DFT results

Crystal & Space group & Case & experiment & Method & Remark & Result \\
\hline
Fe2ZnAl & I-4m2 & - & - & PBEsol & - & mean density of states in a window of roughly ±0.2 eV centred on E$_F$ 0.731 states/eV per atom; mean Fermi speed 3.416 10⁵ m/s; DOS spin polarization near E$_F$ -38.22 %; C11 159.6 GPa; C12 170.9 GPa; C13 134.5 GPa \\
tetragonal Y$_5$PdIn$_4$ (110) & P4/mmm, No. 123 & 7.4 Å thin film & - & PBEsol & - & mean density of states in a window of roughly ±0.2 eV centred on E$_F$ 0.968 states/eV per atom \\
Co3Si & Pmmn & - & - & r2SCAN+rVV10 & - & net magnetization 1.00 μB per atom \\
cubic TiNbMnRu (110) & F$\bar{4}$3m, No. 216 & 4.3 Å thin film & - & PBEsol & - & net magnetization 0.24 μB per atom \\
monoclinic barium magnesium disilicate & - & substitutional Fe impurity at the Si site, 1 out of 8 & - & r²SCAN & - & net μ$_{spin}$ per cell 4 Bohr magnetons; highest spin moment of any atom 2.962 Bohr magnetons \\
Fr₂RuF₆ & P3̄m1 & neutral ruthenium self-interstitial, 27-atom supercell & - & r2SCAN+rVV10 & - & mean density of states in a window of roughly ±0.4 eV centred on E$_F$ 0.309 states/eV per atom; DOS spin polarization near E$_F$ -58.63 %; net μ$_{spin}$ per cell 4.05 Bohr magnetons; highest spin moment of any atom 1.207 Bohr magnetons \\
hexagonal Nb$_3$Co$_3$GeSi$_2$ & P$\bar{6}$, No. 174 & substitutional Ga impurity at the Si site (next to 3 Co and 6 Nb), with 16.7% gallium & - & PBEsol & - & net μ$_{spin}$ per cell 3.686 Bohr magnetons; highest spin moment of any atom 0.404 Bohr magnetons \\
monoclinic LaGaTeSe & Pm, No. 6 & - & - & PBEsol & - & calculated energy band gap 1.31 eV \\
hexagonal TaRuGe & P$\bar{6}$m2, No. 187 & - & - & r2SCAN+rVV10 & - & mean density of states in a window of roughly ±0.2 eV centred on E$_F$ 0.460 states/eV per atom; mean Fermi speed 6.288 10⁵ m/s \\
chalcopyrite magnesium silicon arsenide & I$\bar{4}$2d, No. 122 & substitutional Na impurity at the Mg site, 1 out of 10 & undoped MgSiAs2 (I-42d): band gap 1.83 eV & HSE06 & - & calculated widest DOS gap near the Fermi level E$_F$ 1.620 eV; calculated electronic gap between occupied and empty levels 0.000 eV \\
tetragonal titanium monosulfide (100) & I4$_1$md, No. 109 & 11.2 Å thin film & - & r2SCAN+D3(BJ)-ATM & - & electron affinity 4.37 eV \\
Ti2PdN & R-3m & (11-20) surface, 7.3 Å film & - & HISS & - & mean density of states in a window of roughly ±0.2 eV centred on E$_F$ 0.454 states/eV per atom \\
TaW4 & I4/m & (100) surface, 17.8 Å film & - & HSE06 & - & mean density of states in a window of roughly ±0.2 eV centred on E$_F$ 0.418 states/eV per atom \\
gupeiite (triiron silicide) & - & substitutional Au impurity at the Si site, 1 out of 8 & - & PET-OMat-S (machine-learned potential) & - & substitution energy 2.74 eV \\
1T-vanadium disulfide & P$\bar{3}$m1, No. 164 & substitutional Ga impurity at the vanadium site, 1 out of 9 & - & HSE06+D3(BJ) & doubtful: the cell isn't fully relaxed & mean density of states in a window of roughly ±0.4 eV centred on E$_F$ 0.251 states/eV per atom; DOS spin polarization near E$_F$ 83.84 %; net μ$_{spin}$ per cell 7.012 Bohr magnetons; highest spin moment of any atom 1.379 Bohr magnetons \\
monoclinic ordered Ga$_{0.5}$Al$_{2.5}$N$_2$P & Cm, No. 8 & neutral Al-on-P antisite defect (site 2 of 2), 24-atom simulation cell & - & revTPSS & doubtful & net μ$_{spin}$ per cell 0.125 Bohr magnetons; highest spin moment of any atom 0.012 Bohr magnetons \\
hexagonal Co$_6$BGe$_2$ & P$\bar{6}$2m, No. 189 & - & - & PBEsol & - & mean density of states in a window of roughly ±0.4 eV centred on E$_F$ 1.165 states/eV per atom; DOS spin polarization near E$_F$ -49.82 %; highest spin moment of any atom 0.995 Bohr magnetons; magnetocrystalline anisotropy energy E$_{MCA}$ (positive favors an easy axis) 0.041 meV per atom; magnetocrystalline anisotropy energy density (positive for an easy axis) 0.641 MJ/m³; m$_L$ (most magnetic element) 0.040 Bohr magnetons \\
rhombohedral lanthanum dibromide & R3m, No. 160 & sheet, 2L & - & rev-vdW-DF2 & - & mean density of states in a window of roughly ±0.2 eV centred on E$_F$ 1.507 states/eV per atom \\
monoclinic Sc$_3$Zr$_2$Co$_2$ (001) & C2/m, No. 12 & 14.9 Å thin film & - & PBEsol & - & work function 2.78 eV \\
tetragonal Zn$_2$PBr & I$\bar{4}$2d, No. 122 & neutral Br-on-P antisite defect, 32-atom cell, chemical potentials of the pure elements & - & MACE-MPA-0+D3(BJ) (machine-learned potential) & - & E$_{form}$ 0.17 eV \\
trigonal Y$_6$RuIn$_2$ & P31m, No. 157 & substitutional Sn impurity at the In site, 1 out of 6 & - & LDA & - & mean density of states in a window of roughly ±0.4 eV centred on E$_F$ 1.121 states/eV per atom \\
tetragonal SrCa$_2$Zn$_2$ (100) & I4/mmm, No. 139 & 4.9 Å thin film & - & r2SCAN+SOC & - & calculated energy band gap 0.00 eV \\
Sc4SbTeSeS & P2/m & - & - & HSE06 & - & v$_L$ (polycrystal) 5.384 km s⁻¹; v$_t$ (polycrystal) 3.128 km s⁻¹; Debye temperature from elastic constants 369.9 K \\
monoclinic YSc$_3$GeBiTe$_2$ & Pm, No. 6 & - & - & PET-MAD-S 1.6 (machine-learned potential) & - & polycrystalline shear modulus in the Voigt-Reuss-Hill approximation 39.61 GPa; VRH-averaged elastic modulus E 97.27 GPa; highest Γ-point phonon frequency of the simulation cell 235.6 cm-1; alloy formation enthalpy from the P2/m parent compounds Sc$_4$GeBiTe$_2$ and Y$_4$GeBiTe$_2$ 14.34 meV per atom; VRH Poisson's ratio 0.228; v$_L$ (polycrystal) 4.310 km s⁻¹ \\